Computed values

According to revPBE, ReMn2Sn in Fm-3m (remark: doubtful) has a density of states within about 0.2 eV of the Fermi energy of 0.833 states/eV per atom and an average Fermi velocity of 2.403 10⁵ m/s.
At the DFT-PBEsol level, CaH2 (calcium hydride) in Fm-3m (at 3 gigapascals) shows a softest optical mode frequency at q = 0 (negative if unstable) of 756.9 1/cm.
At the DFT (LDA) level, MnAu in Pm-3m (-0.5% axial strain in the [001] direction) shows a density of states within about 0.4 eV of the Fermi energy of 0.643 states/eV per atom, a maximum spin magnetic moment on a single atom of 3.478 μ_B, an E_strained − E_unstrained of 0.017 meV per atom and an axial stress under uniaxial loading (tensile positive) of -0.055 GPa. Measurements on unstrained MnAu (CsCl type, tetragonally distorted at room temperature, P4/mmm) find an ordered moment of 4.6 μB (for Mn, extrapolated to 0 K).
According to PET-OMAD-S (machine-learned potential), Ta2TiC3 in Immm has a cell volume per atom of 11 Å³ per atom.
At the DFT-PBEsol level, InAlO3 in R3c (-1% biaxial strain parallel to (0001)) shows a (0001) out-of-plane strain of 0.752 %.
At the PET-OMat-S (machine-learned potential) level, La3InC in Pm-3m shows a formation energy from the elements of -0.4 eV atom⁻¹.
According to DFT-r2SCAN, rock salt lithium chloride in Fm-3m (+1% biaxial strain parallel to (001)) (remark: doubtful) has a mean nearest-neighbour distance of 2.520 Å, a minimum distance from Li to its nearest neighbors of 2.520 Å, a longest Li bond length in the first coordination shell of 2.566 Å and a (001) out-of-plane strain of -0.805 %.
According to PET-OMat-S (machine-learned potential), ZrTaN2 in P-3m1 has a softest optical mode frequency at q = 0 (negative if unstable) of 120.6 1/cm.
At the DFT-PBEsol level, NiTe in P63/mmc (on the lattice of TiTe) (remark: doubtful) shows a density of states within about 0.2 eV of the Fermi energy of 1.039 states/eV per atom and an average Fermi velocity of 3.425 10⁵ m/s.
At the LDA+U level, HfGeO4 (hafnium germanate) in Pmn21 shows an electron effective mass of 0.36 m₀.
According to DFT-PBEsol, gamma-TiCu in P4/nmm (at 5 gigapascals) has a relative volume change of -3.155 %.
At the DFT-PBEsol level, YSc3AlInN6 in Pmm2 (+1.6% strain along [100], no Poisson relaxation) shows an electron effective mass of 0.36 m₀.
According to PW91, NiAs-type MoN in P63/mmc (+0.75% biaxial strain in the (11-20) plane) has a density of states within about 0.2 eV of the Fermi energy of 0.493 states/eV per atom and an average Fermi velocity of 6.662 10⁵ m/s.
At the DFT-PBE level, C15 NbCo2 in Fd-3m (+3% biaxial strain parallel to (001)) (remark: doubtful) shows an E_strained − E_unstrained of 22.93 meV per atom.
At the PET-MAD-S 1.6 (machine-learned potential) level, BaSrZr2O6 in P4/mmm (+3% (001) biaxial strain, out-of-plane dimension fixed) shows an E_strained − E_unstrained of 29.04 meV per atom and a mean in-plane stress (negative in compression) of 9.863 GPa.
According to DFT-r2SCAN, Cs4As3Cl3 in Cm (-2% biaxial strain parallel to (001)) has a cell volume per atom of 41 Å³ per atom.
According to rev-vdW-DF2, TlSe-type InGaSe2 has a density of 5.548 g/cc, a mean nearest-neighbour distance of 2.643 Å, a unit-cell parameter a of 8.016 Å, a c lattice constant of 6.381 Å and a shortest Ga nearest-neighbor distance of 2.461 Å. In the lab, it shows a = 8.051, c = 6.317 Å (X-ray diffraction).
At the rigid-ion Morse (force field) level, Li4GeO4 (lithium orthogermanate) in Cmcm shows a cell volume per atom of 10 Å³ per atom. Measurements on it find a volume of 9.60 Å³/atom (diffraction).
According to DFT-PBEsol, RbNbO3 (rubidium niobate) in P4mm has a shear modulus (VRH average) of 30.82 GPa, an E_Hill of 78.80 GPa, an elastic stiffness constant C11 of 165.9 GPa, an elastic stiffness constant C12 of 107.6 GPa and an elastic stiffness constant C13 of 48.13 GPa.
According to rSCAN, cubic strontium hafnate in Pm-3m (at 4 gigapascals) has an electron effective mass of 0.47 m₀.
At the DFT-PBEsol level, CaFeSi2O6 in C2/c (+2% (100) biaxial strain, out-of-plane dimension fixed) shows a mean nearest-neighbour distance of 1.747 Å, a minimum distance from O to its nearest neighbors of 1.606 Å and a longest O bond length in the first coordination shell of 1.699 Å.
At the DFT-PBE level, Sr2TiRuS6 in I4/m shows a unit-cell parameter a of 6.141 Å, a c lattice constant of 10.86 Å, a density of 4.191 g/cc and a mean nearest-neighbour distance of 2.522 Å.
According to rev-vdW-DF2, AsS in P63mc has a density of states within about 0.2 eV of the Fermi energy of 0.694 states/eV per atom, an average Fermi velocity of 3.859 10⁵ m/s and an energy difference ΔE with respect to the P21/c phase of 492.2 meV per atom.
At the PET-OMAD-S (machine-learned potential) level, Pb2CGe in P-4m2 shows a shear modulus (VRH average) of 17.48 GPa, an E_Hill of 47.55 GPa, an elastic stiffness constant C11 of 80.12 GPa, an elastic stiffness constant C12 of 43.81 GPa, an elastic stiffness constant C13 of 48.33 GPa and an elastic stiffness constant C33 of 70.56 GPa.